Simulation summary

formula & space group & system & method & remark & result & lab value \\
\hline
Cd4ZnTe5 & Imm2 & - & DFT-PBE & - & computed bandgap energy 0.63 eV & Cd4ZnTe5 (alloy, F-43m): band gap 1.57 eV (300 K, optical transmission cut-on) \\
orthorhombic Re$_{3}$B & Cmcm & [100] axis strained uniaxially by -2.4% & DFT-PBE & doubtful & E(ε) − E(0) 10.23 meV atom⁻¹ & - \\
GdCoAgB2 & I-4m2 & - & DFT-PBEsol & - & lattice parameter a 3.713 Å; unit cell dimension c 9.083 Å; mass density 9.166 g/cc; mean nearest-neighbor separation 2.186 Å; minimum distance from Ag to its nearest neighbors 2.319 Å; maximum first-shell Ag–neighbour separation r$_{max}$ 2.319 Å & - \\
tetragonal Cu$_{2}$HgPbTe$_{4}$ & I$\bar{4}$2m & - & DFT (r2SCAN) & - & formation energy from the elements -0.16 eV atom⁻¹ & - \\
tetragonal CoPtAl$_{2}$ & P4/mmm & - & DFT-PBEsol & - & bulk modulus K 194 GPa & - \\
trigonal Nb$_{2}$S$_{3}$Se & P3m1 & under biaxial strain of -2% in the (0001) plane & DFT (LDA) & - & computed bandgap energy 0.00 eV & - \\
rhombohedral AsScSe$_{2}$Te & R3m & - & PBE+D3(BJ) & doubtful: the gap is so narrow that the bands may be inverted & average electron effective mass 0.59 m_0 & - \\
SnPtS3Se & - & sheet & DFT-PBE & doubtful & VBM depth below vacuum 6.20 eV & - \\